DFT results

According to r2SCAN meta-GGA, PdNbSi [No. 74] has a computed band gap of 0.0 eV.

At the DD-RSH-CAM level, HgPtF₆ [No. 148] (uniaxial [0001] strain of -0.8%) shows a computed band gap of 6.1 eV.

According to HSE06+D3(BJ), C8H7ClO2Ru [P-1] (+3% biaxial strain in the (001) plane, other dimensions held) has a computed band gap of 4.0 eV.

At the GW (G0W0@r2SCAN) level, VCsCl₆ [No. 166] shows a computed band gap of 2.9 eV.

According to GGA-PBEsol, Y₂Co₂CPb₂ [No. 12] has a computed band gap of 0.0 eV.

At the PBEsol+DMFT level, CoAl5 [P-3m1] shows a computed band gap of 0.0 eV.

According to r2SCANh, SbNO [No. 24] (uniaxial [001] strain of -3%) has a computed band gap of 2.4 eV.

According to GGA-PBEsol, Ta₅Sc [No. 8] (at 1 GPa) has a computed band gap of 0.0 eV.

According to HSE06 hybrid DFT, chalcopyrite SnCdP₂ [No. 122] (-1% (100) biaxial strain) has a computed band gap of 1.2 eV. In experiments on unstrained SnCdP2 (I-42d), the band gap is 1.17 eV.

According to HSE06 hybrid DFT, Cr₂Zr₃C₂N₃ [No. 107] has a computed band gap of 0.0 eV.

According to HSE06 hybrid DFT, NiInLi₂F₈ [No. 65] has a computed band gap of 3.1 eV.

According to TM, Fe5Pt6Ni [Cmmm] has a computed band gap of 0.0 eV.

At the HSE06 hybrid DFT level, Al3B2Sb5 [I-4m2] shows a computed band gap of 0.7 eV.

According to r2SCAN meta-GGA, Ni₃Mo [No. 59] (+2.4% (001) biaxial strain) has a computed band gap of 0.0 eV.

At the HSE06@PBE level, Sn2S3Se [P3m1] (+3% biaxial strain in the (0001) plane, other dimensions held) shows a computed band gap of 1.6 eV.

According to HSE06 hybrid DFT, HgZnCuBSe₄ [No. 82] has a computed band gap of 1.3 eV.

According to HSE06 hybrid DFT, ordered Mg₀.₂Cd₀.₈S₀.₈Te₀.₂ [No. 160] has a computed band gap of 0.8 eV.

According to HSE06 hybrid DFT, BiSnAg₂Au [No. 156] has a computed band gap of 0.0 eV.

According to BEEF-vdW, HgI [No. 139] (at 2 GPa) has a computed band gap of 1.0 eV. Experiment gives HgI (I4/mmm) a band gap of 2.37 eV (at 300 K, by optical absorption, on a single crystal).

According to r2SCAN+D3(BJ), thiourea (CH₄N₂S) [No. 62] (at 1.5 GPa) has a computed band gap of 3.5 eV.

According to evGW0@r2SCAN, Al₂CaS₄ [No. 97] (uniaxial [100] strain of -0.8%) has a computed band gap of 5.3 eV. When unstrained Al2CaS4 (Fddd) is measured, the band gap is 4.63 eV (single crystal, 300 K, optical energy gap).

According to PBEsol+DMFT, FeCo3Si2 [C2/m] (at 5 GPa) has a computed band gap of 0.0 eV.

At the GAM level, NiTiB [No. 164] shows a computed band gap of 0.0 eV.

At the HSE06 hybrid DFT level, Pt6Pd5Si [Cmmm] (on the lattice of Pt6Ni5Si) shows a computed band gap of 0.0 eV.